vdW-DF-cx run on TiFe [Pm-3m] finished: cell parameter a = 2.919 Å; vs measured: a = 2.976 Å (bcc)
r²SCAN run on perovskite YTiO₃ finished: cell parameter a = 5.708 Å, lattice parameter b = 7.597 Å, unit cell dimension c = 5.305 Å; vs measured: a = 5.679 Å (293 K, diffraction, on the paper's own axes)
MS2 run on delta-dinickel silicide finished: cell parameter a = 4.919 Å, lattice parameter b = 3.691 Å, unit cell dimension c = 7.007 Å; vs measured: a = 5.009 Å (powder, X-ray diffraction, on the paper's own axes)
rVV10 run on rock-salt EuSe [Fm-3m] finished: cell parameter a = 6.113 Å; vs measured: a = 6.191 Å
DFT-LDA run on YAuGe [P6₃mc] finished: cell parameter a = 4.375 Å, unit cell dimension c = 7.144 Å; vs measured: a = 4.41, c = 7.309 Å (diffraction)
B3LYP run on CsSCN [Pnma] (remark: it relaxed far from the starting structure) finished: cell parameter a = 8.441 Å, lattice parameter b = 7.331 Å, unit cell dimension c = 8.798 Å; vs measured: a = 7.978, b = 6.332, c = 8.332 Å (diffraction, on the paper's own axes)
HSE06+D3 run on InVO4 [Cmcm] finished: cell parameter a = 5.709 Å, lattice parameter b = 8.416 Å, unit cell dimension c = 6.592 Å; vs measured: a = 5.733, b = 8.501, c = 6.559 Å (powder XRD, on the paper's own axes)
optB88-vdW run on B2 ZrRu finished: cell parameter a = 3.266 Å; vs measured: a = 3.253 Å (diffraction)
RPBE run on GdPd₃ [Pm-3m] finished: cell parameter a = 4.193 Å; vs measured: a = 4.08 Å (diffraction)
BLYP run on Li₃BO₃ (lithium orthoborate) [P2₁/c] finished: cell parameter a = 3.322 Å, lattice parameter b = 9.245 Å, unit cell dimension c = 8.446 Å, β = 101.90 deg
vdW-DF-cx run on Mo₅Ge₃ [P6₃/mcm] finished: cell parameter a = 7.388 Å, unit cell dimension c = 5.095 Å
r²SCAN+D4 run on gamma-titanium aluminide finished: cell parameter a = 2.804 Å, unit cell dimension c = 4.060 Å; vs measured: TiAl (tetragonal P4/mmm): a = 2.826, c = 4.074 Å (phase in multiphase Dy-doped Ti-Al alloy, XRD Rietveld refinement)
vdW-DF2 run on Be₂SiO₄ (beryllium silicate) [R-3] finished: cell parameter a = 12.661 Å, unit cell dimension c = 8.393 Å; vs measured: a = 12.472, c = 8.252 Å (phenacite)
optB86b-vdW run on USi3 [Pm-3m] finished: cell parameter a = 4.023 Å; vs measured: a = 4.036 Å (diffraction)
B3LYP run on Li2ZnSnSe4 [Pc] finished: cell parameter a = 6.847 Å, lattice parameter b = 7.188 Å, unit cell dimension c = 10.891 Å, β = 128.90 deg; vs measured: a = 6.685, b = 7.03 Å (single crystal, 296 K, single-crystal X-ray diffraction, on the paper's own axes)
B3LYP run on Cs2Ag2TiS4 [P42/mcm] finished: cell parameter a = 6.249 Å, unit cell dimension c = 14.185 Å; vs measured: a = 6.024, c = 13.566 Å (153 K, diffraction)
r²SCAN+U+rVV10 run on francisite (BiCu₃O₂(SeO₃)₂Cl) finished: cell parameter a = 6.304 Å, lattice parameter b = 9.631 Å, unit cell dimension c = 7.202 Å; vs measured: a = 6.354, b = 9.63, c = 7.22 Å (diffraction, on the paper's own axes)
revTPSS run on Y₅Pb₃ [P6₃/mcm] finished: cell parameter a = 9.003 Å, unit cell dimension c = 6.581 Å
HSE run on CsCl-type cesium bromide finished: cell parameter a = 4.357 Å; vs measured: a = 4.286 Å (CsCl type, 298 K)
r²SCANh run on zircon-type lutetium orthovanadate [I4₁/amd] finished: cell parameter a = 7.008 Å, unit cell dimension c = 6.205 Å; vs measured: a = 7.023, c = 6.231 Å (powder XRD at ambient conditions)
rev-vdW-DF2 run on beta-germanium disulfide finished: cell parameter a = 6.748 Å, lattice parameter b = 16.219 Å, unit cell dimension c = 11.337 Å, β = 90.93 deg; vs measured: a = 6.695, b = 16.037, c = 11.423 Å (monoclinic layered, single crystal, 300 K, single-crystal X-ray diffraction, on the paper's own axes)
r²SCAN+D3 run on Ba2YbTaO6 [Fm-3m] finished: cell parameter a = 8.376 Å; vs measured: a = 8.39 Å (diffraction)
rev-vdW-DF2 run on VCo₃ [P6₃/mmc] finished: cell parameter a = 4.943 Å, unit cell dimension c = 12.046 Å; vs measured: a = 5.032, c = 12.27 Å (diffraction)
RPBE run on Ca₂Fe₂O₅ (dicalcium ferrite) [Pnma] finished: cell parameter a = 5.547 Å, lattice parameter b = 15.003 Å, unit cell dimension c = 5.645 Å; vs measured: a = 5.426, c = 5.597 Å (powder, 295 K, X-ray Rietveld refinement, on the paper's own axes)